## AsPN2Cl4 (Cm, #8)
PET-MAD-S 1.6+D3(BJ) (machine-learned potential) results
mean atomic volume: 23.5 Å3/atom

## Fe6CoNi (Amm2), +0.5% biaxial strain in the (001) plane
DFT-PBEsol results
net magnetic moment μ: 2.15 Bohr magnetons per atom

## In3NPAs (P3m1), +1.5% uniaxial strain along [0001], other dimensions held
DFT-PBE results
DOS within ~0.2 eV of E_F: 0.133 states/eV per atom
strain energy per atom: 1.819 meV atom⁻¹
longitudinal stress in uniaxial tension (+) or compression (−): 1.855 GPa

## fct iron platinum
DFT (LDA) results
net magnetic moment μ: 1.60 Bohr magnetons per atom
lab value: net moment 1.7 μB/atom

## NiSi (nickel monosilicide) (Pmmn, #59), +2.4% [010] uniaxial strain
DFT-PBEsol results
remark: without LO-TO splitting
ω_max(Γ): 413 cm⁻¹
lab value: NiSi (Pnma): highest zone-centre phonon 398 cm⁻¹ (film, Raman scattering at room temperature)

## In8SeSTe6 (Cmm2, #35), under 3 GPa
MS2 results
computed bandgap energy: 0.00 eV

## Mn2PF (Pm)
DFT-PBE results
average distance from the F site to its 3 nearest neighbors: 2.174 Å

## ordered Ta0.75Nb0.25C (Cmmm, #65), -2% [010] uniaxial strain
rev-vdW-DF2 results
mean atomic volume: 10.9 Å3/atom

## Ba2SbPO6 (Fm-3m)
MACE-MPA-0 (machine-learned potential) results
enthalpy of formation: -2.18 eV/atom

## SrH2 (strontium hydride) (Pnma, #62), cell parameters taken from BaH2
DFT-PBEsol results
computed lowest direct band-gap energy E_dir: 3.563 eV

## ScAlIn2O6 (R3), -4.5% uniaxial strain along [0001]
DFT-PBEsol results
remark: doubtful
directionally averaged hole effective mass (harmonic mean): 3.545 mₑ

## 6H-silicon carbide (P63mc, #186), relaxed from P63mc
PBE+D3(BJ) results
remark: doubtful: it includes the strain energy of another functional's geometry
ΔE relative to Pmma: -793.7 meV atom⁻¹

## hexagonal cadmium telluride
Stillinger-Weber (force field) results
mean atomic volume: 34.0 Å3/atom
lab value: CdTe (F-43m): volume 34.01 Å³/atom (diffraction)

## HfZrTi2S8 (C2/m, #12)
DFT-PBE results
mean atomic volume: 21.7 Å3/atom

## hcp Pt (P63/mmc), +1.5% biaxial strain in the (0001) plane
EAM (force field) results
lowest zone-center optical phonon frequency (negative if imaginary): 60.28 cm⁻¹

## WReO6 (P4/mmm, #123), under biaxial strain of -3.6% in the (001) plane, other dimensions fixed
DFT (r2SCAN) results
DOS within ~0.2 eV of E_F: 0.157 states/eV per atom

## eta2-AlCu, (001) in-plane biaxial strain of +1.2%
EAM (force field) results
strain energy per atom: 3.665 meV atom⁻¹
average in-plane normal stress (+ tensile, − compressive): 3.400 GPa

## monoclinic ZrO2 (P21/c), +2% uniaxial strain along [010]
SevenNet-l3i5+D3(BJ) (machine-learned potential) results
mean atomic volume: 12.0 Å3/atom
lab value: unstrained ZrO2 (P21/c): volume 11.70 Å³/atom (diffraction)

## ordered Zn0.5Cd0.5Te (P-4m2, #115), (001) in-plane biaxial strain of +2.4%
DFT (r2SCAN) results
mean atomic volume: 32.1 Å3/atom

## CoFe (P-6m2, #187), under biaxial strain of -1.5% in the (0001) plane, other dimensions fixed
SevenNet-l3i5 (machine-learned potential) results
lowest zone-center optical phonon frequency (negative if imaginary): 143.7 cm⁻¹

## SiGe (P63/mmc)
DFT (r2SCAN) results
mean atomic volume: 17.8 Å3/atom

## AlBNAs (P-6m2, #187), (0001) in-plane biaxial strain of +1%
PBE+D3(BJ) results
lattice strain Δd/d_0 of the (0001) planes: -0.303 %

## GaB2N2As (P3m1, #156), under 5 GPa
DFT-PBEsol results
lattice parameter a: 3.048 Å
c lattice constant: 7.521 Å
mass per unit volume: 5.333 g/cm^3
average distance from each atom to its closest neighbor: 1.760 Å
smallest first-neighbour distance of boron: 1.538 Å
maximum first-shell bond length around boron: 2.034 Å

## zinc-blende beryllium selenide (F-43m, #216), -1.2% [111] uniaxial strain
DFT-PBEsol results
static dielectric constant ε_0: 7.7

## Ac2ZnSn (Fm-3m, #225)
DFT (r2SCAN) results
enthalpy of formation: -0.49 eV/atom

## TiMo (Cmmm, #65), under 8 GPa
DFT (LDA) results
computed bandgap energy: 0.00 eV

## TiO2 (P6222), +1.5% shear strain between [1-100] and [11-20]
PET-MAD-S 1.6+D3(BJ) (machine-learned potential) results
strain energy per atom: 0.219 meV atom⁻¹
tangential stress: 0.252 GPa

## MnP-type palladium monosilicide
DFT-PBE results
mean atomic volume: 15.1 Å3/atom
lab value: volume 14.65 Å³/atom (diffraction)

## HfZrN2F2 (P-4m2)
PET-MAD-S 1.6 (machine-learned potential) results
lowest zone-center optical phonon frequency (negative if imaginary): 83.48 cm⁻¹

## rock-salt BaTe (Fm-3m)
rSCAN results
mean atomic volume: 44.0 Å3/atom
lab value: volume 42.62 Å³/atom (diffraction)

## GeTiO4 (P-421m, #113), (001) in-plane biaxial strain of -0.8%
PET-OMAD-S (machine-learned potential) results
strain energy per atom: 1.331 meV atom⁻¹
average in-plane normal stress (+ tensile, − compressive): -2.734 GPa

## GeZrO4 (P-4m2)
DFT-PBEsol results
mean atomic volume: 10.6 Å3/atom
lab value: GeZrO4 (I41/a): volume 10.41 Å³/atom (diffraction)